{"compound": "Ag2CuF4", "space_group": "Cmce, No. 64", "system": "under biaxial strain of -0.5% in the (001) plane", "method": "DFT (PBEsol)", "calculated bandgap energy [eV]": 0.44}
{"compound": "Nb4WCr3N4", "space_group": "Amm2, No. 38", "system": "+1% [100] uniaxial strain, lateral dimensions fixed", "method": "HSE12", "calculated bandgap energy [eV]": 0.00}
{"compound": "Rh4CoAl5", "space_group": "P4/mmm, No. 123", "method": "r2SCAN meta-GGA", "calculated bandgap energy [eV]": 0.00}
{"compound": "half-Heusler TiNiGe", "space_group": "F-43m, No. 216", "system": "+2.4% [111] uniaxial strain", "method": "HSEsol", "calculated bandgap energy [eV]": 0.79}
{"compound": "CsScMnBr6", "space_group": "P312, No. 149", "method": "HSE06 hybrid DFT", "calculated bandgap energy [eV]": 4.10}
{"compound": "MoPt3", "space_group": "Pm-3m, No. 221", "system": "under biaxial strain of +1.5% in the (001) plane", "method": "DFT-LDA", "calculated bandgap energy [eV]": 0.00}
{"compound": "W2Ir3Pt3", "space_group": "P-6m2, No. 187", "method": "MS0", "calculated bandgap energy [eV]": 0.00}
{"compound": "Sn5S6", "space_group": "R-3m, No. 166", "method": "SCAN+rVV10", "calculated bandgap energy [eV]": 0.00}
{"compound": "K8NaLi3As4", "space_group": "Imm2, No. 44", "method": "HSE06 hybrid DFT", "calculated bandgap energy [eV]": 0.92}
{"compound": "half-Heusler TbPtBi", "method": "HSE06 hybrid DFT", "calculated bandgap energy [eV]": 0.00}
{"compound": "LaHfNO2", "space_group": "Pmma, No. 51", "system": "pressurized to 7.5 GPa", "measured": "LaHfNO2 (Pnma) at ambient pressure: band gap = 3.35 eV", "method": "r2SCAN meta-GGA", "calculated bandgap energy [eV]": 1.71}
{"compound": "Mg2GaAl3O8", "space_group": "R3m", "system": "+1.2% biaxial strain in the (10-10) plane", "method": "mBJ", "calculated bandgap energy [eV]": 5.55}
{"compound": "Ta4FeIr3", "space_group": "I4/mmm, No. 139", "method": "optB88-vdW", "calculated bandgap energy [eV]": 0.00}
{"compound": "Nb3MoAl4", "space_group": "Fmm2", "method": "DFT-LDA", "calculated bandgap energy [eV]": 0.00}
{"compound": "Pb2NbN3", "space_group": "C2/c, No. 15", "method": "HSE06 hybrid DFT", "calculated bandgap energy [eV]": 2.00}
{"compound": "Ga4AlBN4Sb2", "space_group": "Cm, No. 8", "method": "HSE06 hybrid DFT", "calculated bandgap energy [eV]": 0.00}